Simulation summary

| Compound | Space group | Functional | Remark | Formation enthalpy [eV per atom] | experiment |
|---|---|---|---|---|---|
| RbICl2 (rubidium dichloroiodate) | R-3m | r2SCAN | - | -1.3 | RbICl2 (Pnma): formation enthalpy = -491.3 kJ/mol (powder, reaction calorimetry with aqueous silver nitrate) |
| Au4SnIn | Cmmm | r²SCAN+SOC | - | -0.1 | - |
| Ga2BAs2Sb | Imm2 | r²SCAN-L | - | -0.1 | - |
| Pt4Pd | R-3m | HSE06 | - | 0.0 | - |
| W2N (ditungsten nitride) | P63/mmc | PBEsol | - | -0.3 | W2N (face-centred cubic, Fm-3m): formation enthalpy = -17.2 kcal/mol, or -0.249 eV/atom |
| Rb2SF4Cl2 | I4/m | r2SCAN | - | -1.9 | - |
| NiSn | Cmcm | PBEsol | - | -0.2 | NiSn (phase not stated): formation enthalpy = -62.7 kJ/mol (298 K) |
| In3Ni2 | Immm | PBEsol | - | 0.0 | In3Ni2 (P-3m1): formation enthalpy = -103.6 kJ/mol, or -0.2147 eV/atom (298.15 K, experimental value quoted from Schmid) |
| Al2PBi | I-42d | PET-OMAD-S (machine-learned potential) | - | -0.2 | - |
| AgNiSn | P4/nmm | MACE-MPA-0 (machine-learned potential) | - | 0.0 | - |
| MgCuIn | F-43m | HSE06 | - | -0.1 | - |
| L12 HfPt3 | - | MACE-MPA-0 (machine-learned potential) | - | -1.1 | HfPt3 (P63/mmc): formation enthalpy = -513 kJ/mol (298 K) |
| Cu2MgSiS4 | I-42m | PET-OMAD-S (machine-learned potential) | - | -0.8 | - |
| Sr2TiO3F2 | P4/nmm | BLYP | doubtful: it includes the strain energy of another functional's geometry | -3.5 | - |
| InAl3P3Sb | P3m1 | r2SCAN | - | -0.5 | - |
| BeMg2Zn2Te5 | R3m | r2SCAN | - | -0.7 | - |
| Sr3Mg2CoO6 | C2 | rev-vdW-DF2 | doubtful: it includes the strain energy of another functional's geometry | -2.5 | - |
| Ru2GeO | R3m | r²SCAN+rVV10 | - | -0.2 | - |
| MgZn3S2Te2 | R3m | HSE06 | - | -0.8 | - |
| Y2RuSi | P4/mmm | MACE-MPA-0 (machine-learned potential) | - | -0.4 | - |
| TaRhAl | Imma | r2SCAN | - | -0.6 | - |
| MoNb2TaC4 | Pmm2 | HSE06 | - | -0.5 | - |
| Rb4TeHI | I4mm | HSE06 | - | -1.0 | - |
| CaZn2O3 | Immm | PBEsol+D3 | - | -2.1 | - |
| HfTi2SSe5 | P3m1 | PET-OMat-S (machine-learned potential) | doubtful: it includes the strain energy of another functional's geometry | -1.2 | - |
| stannite-type CZGSe | - | PBEsol | - | -0.3 | - |
| PdAu2In | P4/mmm | PET-OMat-S (machine-learned potential) | - | -0.3 | - |
| Cu2Al3 | P-3m1 | PET-OMAD-S (machine-learned potential) | - | -0.2 | - |
| Cs2CdO2 | I4/mmm | LDA | - | -1.4 | - |
| BaPt2Ni | R-3m | LDA | - | -0.4 | - |
| HfPdSi | P-62m | r2SCAN | - | -0.9 | - |
| RbMgRhH6 | F-43m | RPA@r²SCAN | - | -0.1 | - |